DFT results

G0W0 with spin-orbit coupling predicts that Ge₂N₂Te (Cmc2₁) has a computed energy gap of 1.8 eV. HSEsol predicts that CuScSe₂ (P3m1) has a computed energy gap of 1.5 eV. DFT-r2SCAN gives ZnGaSbTe (Pmc2₁) an incompressibility of 48 GPa. DFT-r2SCAN predicts that GaS (R-3m) has a net magnetization of 0.0 μB per atom. DFT-r2SCAN predicts that Ba₄AlTaO₈ (P2₁/c) has an incompressibility of 85 GPa. DFT-HSE06 predicts that lithium metaborate (Pbcm) has a computed direct gap Eg^dir of 7.82 eV. Experiment gives LiBO2 (P21/c) an optical gap of 7.56 eV (vacuum-UV transmission cutoff). DFT-r2SCAN predicts that Ag₆GeSi₂O₉ (P2₁2₁2₁) has a rigidity modulus of 21 GPa and a tensile modulus of 57 GPa. strained cells' levels (r2SCAN, without spin-orbit coupling) predicts that CuAu3Ga2Al2Te8 (P-4) (temperature: 600, bands: hse06, carriers: holes, doping: 19) has a deformation potential E_def of the valence band of 1.9 eV. HSE06+D3 predicts that magnesium hydroxybromide (P3m1) has a heat of formation of -1.8 eV atom⁻¹. the Boltzmann equation for a metal (on r2SCAN's electron-phonon coupling, with PBEsol's spin-orbit correction) predicts that Ta₃Os (P4/mmm) (spin-orbit: if heavy) has an intrinsic (phonon-limited) resistivity ρe-ph at T = 300 K (r²SCAN plus SOC correction, if any) of 8.00 micro-ohm cm, a phonon-limited resistivity at 300 K along the most conductive direction (r2SCAN, with any spin-orbit correction) of 6.89 micro-ohm cm, a r2SCAN electrical resistivity anisotropy ratio (max/min, including any SOC correction) of 1.72, an electron mean free path λ at 300 K (r2SCAN, with any SOC correction) of 18.2 nm, a τ_Drude (300 K, r2SCAN, SOC-corrected where applicable) of 21.3 fs and a ρ(300 K) for 8 nm × 8 nm wire (r2SCAN, SOC-corrected where applicable) of 24.8 micro-ohm cm. DFT-r2SCAN gives V₅ReH₃ (Cm) a transport spin polarization (negative if minority spins dominate) of 0.00 %, a lowest Drude plasma frequency in any crystal direction of 3.55 eV, a free-carrier plasma frequency along the direction where it is highest of 4.01 eV, a ρλ product of 20.1 10⁻¹⁶ Ω m², a (ρλ)_min (best transport axis) of 17.8 10⁻¹⁶ Ω m² and a product of bulk resistivity and mean free path along the least favourable axis of 23.5 10⁻¹⁶ Ω m². DFT-HSE06 predicts that Zn3AsP (P42/nmc) has a computed energy gap of 1.0 eV.